First-principles data

LiCdPO4 (I-4) was studied in WC, where its atomic volume equals 13.5 Å3/atom. In experiments on LiCdPO4 (Pna21), the volume is 11.54 Å³/atom (diffraction).
Within r2SCAN+D3(BJ), ZrS2Br2 (C2/m) (+2% (001) biaxial strain) is found to have an atomic volume of 27.2 Å3/atom.
ordered In0.25Ga0.25Al0.5P (Amm2) was studied in PET-OMAD-S (machine-learned potential), where its atomic volume equals 21.5 Å3/atom.
VFe2 (I4/mmm) was studied in DFT (LDA) (remark: doubtful), where its atomic volume equals 11.2 Å3/atom.
Within SevenNet-l3i5 (machine-learned potential), Mg4Zn3Ga (P4/mmm) is found to have an atomic volume of 18.4 Å3/atom.
Within DFT-PBEsol, ordered InP0.2As0.6Sb0.2 (R3m) is found to have an atomic volume of 28.9 Å3/atom.
Within DFT-PBEsol, ordered In0.5Al0.5P0.25As0.75 (R3m) is found to have an atomic volume of 24.7 Å3/atom.
Within MS0, Pt2Au (P-3m1) is found to have an atomic volume of 15.3 Å3/atom.
CsTaOBrCl3 (P1) was studied in rVV10, where its atomic volume equals 27.1 Å3/atom.
Within MS2, ordered Ga0.25Al0.75As0.75Sb0.25 (P3m1) (+2.4% (0001) biaxial strain) is found to have an atomic volume of 25.4 Å3/atom.
Within r2SCANh, ordered Cs0.5K0.5MgSb0.25P0.75 (I4mm) is found to have an atomic volume of 29.4 Å3/atom.
In3Ga2AsP4 (Imm2) was studied in PET-MAD-S 1.6 (machine-learned potential), where its atomic volume equals 23.9 Å3/atom.
Ru2PtNi (Cmmm) was studied in LAK, where its atomic volume equals 13.9 Å3/atom.
Within DFT (LDA), MnP-type tungsten phosphide (Pnma) is found to have an atomic volume of 14.1 Å3/atom. As measured, it has a volume of 14.39 Å³/atom (diffraction).
Within rSCAN, B2 PdCu (Pm-3m) is found to have an atomic volume of 13.3 Å3/atom. Measurements on PdCu (Pm-3m) find a volume of 13.34 Å³/atom (diffraction).
BaAu2Ga2 (I4/mmm) (uniaxially strained by +0.75% along [001]) was studied in vdW-DF-C09, where its atomic volume equals 22.9 Å3/atom.
Within AM05, hafnium oxide (C2/m) is found to have an atomic volume of 14.4 Å3/atom. Experiment gives HfO2 (P21/c) a volume of 11.53 Å³/atom (diffraction).
Hf2ZrTaSi2 (Fmm2) was studied in PET-OMAD-S (machine-learned potential), where its atomic volume equals 17.7 Å3/atom.
Within DFT-r2SCAN, Pt2Ni2GeSi (P4mm) is found to have an atomic volume of 13.1 Å3/atom.
Within HSE12+SOC, CaRuGa2 (P4/mmm) is found to have an atomic volume of 17.8 Å3/atom.
CuAuSn (I4mm) was studied in AM05, where its atomic volume equals 17.3 Å3/atom.
Within PET-OMAD-S+D3(BJ) (machine-learned potential), Bi3S3O2 (I4/mmm) (uniaxially strained by +1.5% along [100]) is found to have an atomic volume of 19.7 Å3/atom. Measurements on unstrained Bi3S3O2 (I4/mmm) find a volume of 20.31 Å³/atom (diffraction).
Within HISS, trititanium aluminide (I4/mmm) is found to have an atomic volume of 16.5 Å3/atom. In experiments on Ti3Al (P63/mmc), the volume is 16.72 Å³/atom (300 K, diffraction).
P2O5 (Fdd2) was studied in DFT-PBEsol, where its atomic volume equals 13.0 Å3/atom. Experimentally, P2O5 (Fdd2) has a volume of 12.45 Å³/atom (diffraction).